Calculated properties

- Pb3TiO5 in Pnma: DFT-r2SCAN formation energy from the elements -1.81 eV per atom
- chalcopyrite CuBSe2 in I-42d: r2SCAN+rVV10 formation energy from the elements -0.19 eV per atom
- Ti4GaN2 in P63/mmc, (10-11) facet: DFT-r2SCAN surface energy γ 2.06 J/m2
- NiAs-type cobalt monoantimonide: r2SCAN+rVV10 volume 16.5 Å³/atom [observed: volume = 16.79 Å³/atom (diffraction)]
- NH4(HF)3F in R3c: DFT-HSE06 calculated band gap 9.83 eV
- orthorhombic zinc silicon nitride in Pna21, (100) facet: DFT-r2SCAN r²SCAN adsorption energy E_ads of molecularly adsorbed H2 -0.10 eV
- ScWSi in P-62m, (0001) facet: DFT (LDA) surface energy γ 2.44 J/m2
- GaAlSe3 in Cc: a fit to the RPA's screening (on r2SCAN's bands) inverse screening length 1.20 Å⁻¹